Computed values

With PET-OMat-S (machine-learned potential), we obtain for Zn4RhNi (space group I4/mmm) a minimum optical phonon frequency ω_min at the Γ point (imaginary modes negative) of 49.54 1/cm. Calculations on orthorhombic GaAlB2Sb4 (space group Pmm2) (under biaxial strain of +3% in the (001) plane, other dimensions fixed) with HSE yield a calculated lowest direct bandgap of 0.453 eV, a strain energy Es of 21.07 meV atom⁻¹ and a half-trace of the in-plane stress tensor (compression negative) of 4.529 GPa. Calculations on tetragonal Mg2CoAg (space group P4/mmm) with GGA-PBEsol yield an elastic modulus C13 of 78.29 GPa, an elastic modulus C33 of 88.77 GPa, an elastic modulus C44 of 66.46 GPa, a Voigt-Reuss-Hill Poisson ratio ν_VRH of 0.311, a polycrystalline P-wave velocity of 4.832 km/s and a transverse sound velocity vt of the polycrystalline aggregate of 2.532 km/s. With GGA-PBEsol, we obtain for K2LaRuO6 (space group Fm-3m) (remark: without LO-TO splitting) an ω_max(Γ) of 792 1/cm. With DD-r2SCANH, we obtain for hexagonal Ga2TeS (space group P63mc) (pressurized to 4 GPa) a calculated lowest direct bandgap of 1.536 eV. Calculations on orthorhombic AgInSn (space group Pmc21) with GGA-PBEsol yield a DOS within ~0.4 eV of EF of 0.388 states/eV per atom, a modulus of rigidity (Hill average) of 19.42 GPa, an E_Hill of 53.07 GPa, a direction-averaged Drude plasma frequency of 6.214 eV, a (ρλ)_avg over directions of 12.83 10⁻¹⁶ Ω m² and a Voigt-Reuss-Hill Poisson ratio ν_VRH of 0.366. With GGA-PBEsol, we obtain for orthorhombic HfNiSi (space group Pnma) an atomic volume of 14.2 Å^3/atom. With GGA-PBEsol, we obtain for NbPt (space group Pmma) (+0.8% uniaxial strain along [001]) (remark: without LO-TO splitting) an ω_max(Γ) of 211 1/cm. With HSE, we obtain for orthorhombic Y3GaO6 (space group Cmc21) (pressurized to 8 GPa) an atomic volume of 12.6 Å^3/atom. With PET-MAD-S 1.6 (machine-learned potential), we obtain for MgScCuZn (space group F-43m) an atomic volume of 16.7 Å^3/atom. With r2SCANh, we obtain for NaSbTe2 (space group R-3m) a calculated energy gap of 1.35 eV. Experimentally, NaSbTe2 (alloy, Fm-3m) has a band gap of 0.47 eV. With HSE, we obtain for rhombohedral In2Ga3P4As (space group R3m) an electron effective mass of 0.11 m_e. Calculations on MoPt2-type CrNi2 with GGA-PBEsol yield a transverse sound velocity vt of the polycrystalline aggregate of 3.742 km/s and a Debye temperature derived from elastic moduli of 568.1 K. With r2SCAN+rVV10, we obtain for rhombohedral Pb2SnBr6 (space group R-3m) a calculated energy gap of 2.28 eV. With r²SCAN, we obtain for trigonal GaAl2PN2 (space group P3m1) a mass per unit volume of 3.776 g/cm3, an average nearest-neighbor distance of 1.991 angstrom, a cell parameter a of 3.326 angstrom, a lattice parameter c of 8.387 angstrom and a ⟨d⟩ from the N site to its 4 NNs of 1.979 angstrom. Calculations on Ca2CdWO6 (space group R3) with r2SCAN+D3(BJ)-ATM yield an E_form of -2.65 eV atom⁻¹. With MACE-MPA-0 (machine-learned potential), we obtain for hexagonal TiMnPb (space group P63/mmc) (remark: without LO-TO splitting) an ω_max(Γ) of 188 1/cm. Calculations on triclinic CaMgTl2Br3Cl3 (space group P1) with MACE-MPA-0 (machine-learned potential) yield an E_form of -1.68 eV atom⁻¹. Calculations on tetragonal BiSeO (space group I4/mmm) (pressurized to 2 GPa) with SCAN yield a calculated lowest direct bandgap of 0.784 eV. Calculations on LiVTe2 (space group P63/mmc) with HSE yield a cell parameter a of 3.650 angstrom, a lattice parameter c of 14.61 angstrom, a mass per unit volume of 6.172 g/cm3, an average nearest-neighbor distance of 2.737 angstrom, a smallest first-neighbour distance of tellurium of 2.684 angstrom and a distance from Te to its farthest first-shell neighbor of 2.898 angstrom. Calculations on hexagonal ZrTi5O6 (space group P-62m) with GGA-PBEsol yield a compression modulus of 230 GPa. With SevenNet-0 (machine-learned potential), we obtain for orthorhombic La2Co4Sb3As (space group Amm2) an E_form of -0.60 eV atom⁻¹. Calculations on orthorhombic CsHO (space group Cmc21) (under biaxial strain of +3% in the (001) plane, other dimensions fixed) with DFT-LDA yield a minimum optical phonon frequency ω_min at the Γ point (imaginary modes negative) of 65.28 1/cm. Calculations on monoclinic KTlPbI4 (space group Cm) with AM05 yield a transverse sound velocity vt of the polycrystalline aggregate of 1.084 km/s and a Debye temperature derived from elastic moduli of 101.7 K.